HfTaSi in P-62m / DFT (r2SCAN) / atomic volume: 17.5 Å3/atom
B2 ruthenium aluminide in Pm-3m, No. 221 / DFT (r2SCAN) / atomic volume: 13.3 Å3/atom; vs measured: volume = 13.39 Å³/atom (diffraction)
TiIr2 in Cmmm, No. 65 / DFT (r2SCAN) / atomic volume: 14.5 Å3/atom
Sc4PAsBi2 in P2/m, -1% biaxial strain in the (010) plane / OFR2 / atomic volume: 22.3 Å3/atom
BaHfSe3 in P63/mmc / PET-OMat-S (machine-learned potential) / atomic volume: 28.9 Å3/atom
SmMn2Sn2 in I4/mmm, No. 139 / DFT (PBEsol) (remark: not the ground state) / atomic volume: 21.7 Å3/atom
SrSn3Ti4O12 in Amm2, No. 38, at 16 GPa / DFT (PBEsol) / atomic volume: 11.1 Å3/atom
cubic Laves phase NbCo2, -2.4% uniaxial strain along [111] / DFT (PBEsol) / atomic volume: 12.1 Å3/atom; vs measured: unstrained NbCo2 (Fd-3m): volume = 12.95 Å³/atom (diffraction)